Calculated properties

PET-OMAD-S (machine-learned potential) gives In₂CuAsTe₂ (No. 119) an isotropic shear modulus μ (Hill approximation) of 20.16 GPa, a Hill-averaged Young's modulus of 53.32 GPa, a second-order elastic constant C11 of 81.84 GPa, a second-order elastic constant C12 of 26.35 GPa, a second-order elastic constant C13 of 42.07 GPa and a second-order elastic constant C33 of 66.42 GPa.
LC-ωPBE predicts that WMoSc₂Mg₂O₈ (No. 12) (+1.5% uniaxial strain parallel to [010]) (remark: not the ground state) has a lowest optical-branch frequency at the BZ center (negative for an imaginary mode) of -137.4 cm⁻¹.
SevenNet-l3i5 (machine-learned potential) gives NbTa₃Hf₂C₆ (No. 164) a bulk modulus of 291 GPa.
r²SCAN gives Co₃HfSc₂ (No. 123) a unit-cell parameter a of 3.148 Å, a c lattice constant of 9.460 Å, a density ρ of 7.886 g/cm^3, an average nearest-neighbor distance ⟨d_NN⟩ of 2.705 Å and an average distance between Hf and its 8 nearest neighbours of 2.692 Å.
r²SCAN predicts that Li3TaS4 (P-43m) (remark: doubtful) has a m_e* of 1.86 mₑ.
GFN1-xTB (tight binding) gives ordered Ge₀.₂₅Si₀.₇₅ (No. 148) a theoretical bandgap energy of 0.00 eV.
GGA-PBEsol gives GaAlSrB₂O₇ (No. 146) (biaxially strained by +3% in the (0001) plane, cell otherwise fixed) a strain energy per atom of 17.89 meV atom⁻¹ and an average in-plane stress (tensile positive) of 6.346 GPa.
PET-OMAD-S (machine-learned potential) gives Sn₃Pb₃S₂Se₄ (No. 164) a bulk modulus of 52 GPa.
LDA predicts that AgMo₃ (No. 65) has an average volume per atom of 15.2 Å³/atom.
GGA-PBEsol predicts that Pt₂CsFr₃H₄ (No. 38) ((100) plane strained biaxially by +1.5%) has a lowest optical-branch frequency at the BZ center (negative for an imaginary mode) of 18.28 cm⁻¹.
HSE predicts that In₂K₃Br₅ (No. 139) (under +1.12% shear between [110] and [001]) has a theoretical E_g (direct) of 2.517 eV, a strain energy per atom of 0.062 meV atom⁻¹ and a shear stress τ of 0.047 GPa.
r²SCAN gives SnSi5P8 (Pm) (remark: doubtful: the cells may differ in a second way, such as a distortion that only some of them made, so their differences needn't come from the stated change) an average volume per atom of 22.7 Å³/atom.
HSE predicts that MgCdZn2Te4 (R3m) has a theoretical bandgap energy of 1.83 eV.
r²SCAN gives Ni2PtMn (P4/mmm) a net magnetic moment μ of 1.37 μ_B/atom.
GW (G₀W₀@r2SCAN) gives ScCsSe₂ (No. 166) a theoretical E_g (direct) of 3.464 eV.
PBEsol+D3(BJ) gives MgCa₂H₆ (No. 164) a formation energy per atom of -0.61 eV per atom.
r2SCAN+D3(BJ) predicts that Ca₂GeO₄ (calcium orthogermanate) (No. 70) has a theoretical bandgap energy of 4.36 eV.
N12-SX predicts that Mg₃BN₃ (magnesium boron nitride) (No. 123) has a theoretical bandgap energy of 1.40 eV.
In the lab, Mg2Ge (antifluorite, Fm-3m) shows a band gap of 0.54 eV (298 K, indirect). WC predicts that Mg₂Ge (magnesium germanide) (No. 129) has a theoretical bandgap energy of 0.00 eV.
r2SCAN+rVV10 predicts that Ti2SSe2Te (P3m1) has an average volume per atom of 22.7 Å³/atom.
Experimentally, SrNb2O6 (P21/c) has a volume of 13.18 Å³/atom (diffraction). MACE-MPA-0 (machine-learned potential) predicts that SrNb₂O₆ (strontium metaniobate) (No. 12) has an average volume per atom of 15.3 Å³/atom.
HSE predicts that ScBiSbInO₆ (No. 146) (external pressure of 8 GPa) has a theoretical E_g (direct) of 3.870 eV.
HSE gives W₃V₂Ta (No. 38) (at the lattice parameters of TaNb₂W₃) a density of states within about 0.2 eV of the Fermi energy of 0.815 states/eV per atom.
LDA gives ZnHg₂CdTe₄ (No. 160) a formation energy per atom of -0.25 eV per atom.